First-principles data

We ran B3LYP on orthorhombic CaV₂O₅ in Pmmn (remark: not the ground state; doubtful) and found that its calculated largest energy gap near the Fermi level is 3.253 eV.
When trigonal Sc₂GaAl₃N₆ in P3m1 is calculated with HSE06, the calculated largest energy gap near the Fermi level is 2.221 eV and the calculated E_LUMO − E_HOMO is 2.221 eV.
We ran DD-r²SCANH on the Se_O defect (site 2 of 3) in monoclinic CsLi₂H₃O₃ in P2₁/m (1/12 substitution) and found that its calculated largest energy gap near the Fermi level is 5.874 eV and its calculated E_LUMO − E_HOMO is 5.874 eV.
When the F_Cl defect in monoclinic Sb₄O₅Cl₂ in P2₁/c (1/8 substitution) is calculated with HSE06, the calculated largest energy gap near the Fermi level is 3.705 eV and the calculated E_LUMO − E_HOMO is 3.705 eV. As measured, undoped Sb4O5Cl2 (monoclinic, P21/c) has a band gap of 3.37 eV (powder, UV-vis diffuse reflectance).